Computed values

When orthorhombic WVO₄ (Pmn2₁) (+1.5% biaxial strain in the (010) plane) is calculated with PBE, the volume is 11 Å³ per atom.

When orthorhombic LiCrRhO₄ (Imma) is calculated with r²SCAN, the net moment is 0.3 μB per atom.

When ScTa (Pmmn) is calculated with PBEsol, the density of states within about 0.4 eV of the Fermi level is 1.000 states/eV per atom.

Measurements on V2H (C2/m) find a = 4.457, b = 3.002, c = 4.476 Å (powder, 300 K, on the paper's own axes). When monoclinic V₂H (C2/m) is calculated with PBE, the lattice constant a is 4.436 Å, the lattice constant b is 2.953 Å, the lattice constant c is 4.454 Å, the density is 5.903 g/cm³, the mean distance to the nearest neighbour is 1.793 Å and the β of the conventional cell is 97.16 °.

Measurements on AlTaO4 (C2/m) find a volume of 11.73 Å³/atom (diffraction). When tetragonal AlTaO₄ (I4₁md) is calculated with PET-OMat-S (machine-learned potential), the volume is 11 Å³ per atom.

When trigonal ZrNbN₂ (P-3m1) is calculated with PET-OMAD-S (machine-learned potential), the bulk modulus is 266 GPa.

When CuAu-ordered Al₀.₅In₀.₅As (P-4m2) (-0.8% uniaxial strain along [110]) is calculated with HSE06, the computed band gap is 1.4 eV.

We ran PET-OMAD-S (machine-learned potential) on Ti3VSi4 (Pmmm) and found that its energy of formation is -0.6 eV per atom.